AlMnGe in Pnma, keeping the MnAlSi lattice; HSEsol; calculated band gap: 1.67 eV [experiment: unstrained AlMnGe (P4/nmm): band gap = 0 eV (metallic, no gap)]
WFr₂OCl₅ in I4mm, +2% (001) biaxial strain; HSE06 hybrid DFT; calculated band gap: 0.00 eV